Simulation summary

According to HSE, TiMo3S5Se3 (P3m1) (on the lattice of TiSn3S5Se3) has a computed energy gap of 0.0 eV.

At the HSE level, CaPN (P21/m) (on the lattice of CaAsN) shows a computed energy gap of 0.0 eV.

According to HSE, In1 P1 Sr1 (P3m1) has a computed energy gap of 0.9 eV.

At the HSE level, InAl3AsSb3 (Cm) shows a computed energy gap of 1.0 eV.

Experiment gives Al1 Nb2 (P42/mnm) a band gap of 0 eV (a metal, no gap). According to LDA (VWN), Al1 Nb2 (Fmmm) has a computed energy gap of 0.0 eV.

At the HSE level, Ag1 Ir2 Rh1 (Pmm2) shows a computed energy gap of 0.0 eV.

According to HSE, As1 B2 Ga2 Sb3 (R3m) has a computed energy gap of 0.5 eV.

At the HSE level, Co1 In2 Ni1 Sb2 (R3m) (+1% isotropic strain within the (10-10) plane) shows a computed energy gap of 0.0 eV.

According to HISS, Cu1 Ti1 Zn1 (P4mm) has a computed energy gap of 0.0 eV.

At the rMS-RPBEl level, Ga1 Mg1 Rh2 (Fm-3m) shows a computed energy gap of 0.0 eV.

According to SCAN, ZrCuSi (P-6m2) has a computed energy gap of 0.0 eV.

In the lab, TlBiS2 (R-3m) shows a band gap of 0.4 eV. At the GW (G0W0@HSE06) level, thallium bismuth disulfide (TlBiS2) (R3m) shows a computed energy gap of 1.4 eV.

According to GW (G0W0@HSE06), Ag4 O3 S3 (P1) (remark: doubtful) has a computed energy gap of 1.0 eV.

According to HSE, Ir1 La1 Sr1 (Cmcm) has a computed energy gap of 0.0 eV.

At the RS-DDH level, Ba2 I1 O6 Tl1 (R-3) shows a computed energy gap of 3.7 eV.

According to AM05, Ag2 S2 Sr1 (P-3m1) has a computed energy gap of 0.8 eV.

At the GGA-PBEsol level, Li3 O4 U1 (I4/mmm) (uniaxial strain ∥ [100]: +3%) shows a computed energy gap of 0.2 eV.

At the HSE level, AgZrPO5 (C2/c) shows a computed energy gap of 4.7 eV.

At the HSE level, Sn1 Te4 Zn3 (P-43m) (remark: doubtful) shows a computed energy gap of 0.2 eV.

According to DFT-LDA, Nb1 Pt1 Se8 Sn2 (P2/m) (in the NbSn2PtS8 lattice) has a computed energy gap of 0.0 eV.

At the HSE level, MgCeSn (I4/mmm) shows a computed energy gap of 0.0 eV.

Measurements on unstrained Li2O (Fm-3m) find an optical gap of 6.6 eV (optical absorption). According to BEEF-vdW, dilithium oxide (Li2O) (Fm-3m) (uniaxial strain ∥ [001]: +1.5%) has a computed energy gap of 5.2 eV.

According to LAK, TiNbRu4Al2 (Pmm2) has a computed energy gap of 0.0 eV.

According to HSE, V2NAs (P63/mmc) has a computed energy gap of 0.0 eV.

Experiment gives unstrained BN (zincblende, F-43m) a band gap of 6.4 eV (300 K, indirect). According to DFT-LDA, c-boron nitride (uniaxial strain ∥ [111]: -1%) has a computed energy gap of 4.4 eV.

According to GGA-PBEsol, Ca1 N1 Pt1 (P42/mmc) (+4.5% isotropic strain within the (110) plane) has a computed energy gap of 0.0 eV.

At the HSE level, Cs2SrPb2Se4 (C2/m) (-1% biaxial strain in the (001) plane) shows a computed energy gap of 1.7 eV.

According to rMS-RPBEl, GaAl4N5 (I-4) (at 5 GPa) has a computed energy gap of 3.6 eV.

According to HSE, Y3SbTe2 (P-3m1) has a computed energy gap of 0.0 eV.

According to HSE, Al6 Cu2 Pt3 Rh1 (I4mm) (+2% biaxial strain parallel to (001), zero out-of-plane strain) has a computed energy gap of 0.0 eV.

According to evGW@r2SCAN, Al1 As1 P1 Tl1 (Cm) (in the InAlPAs lattice) has a computed energy gap of 1.1 eV.

At the HSE level, Mo1 W2 (Cmme) (in the TaW2 lattice) shows a computed energy gap of 0.0 eV.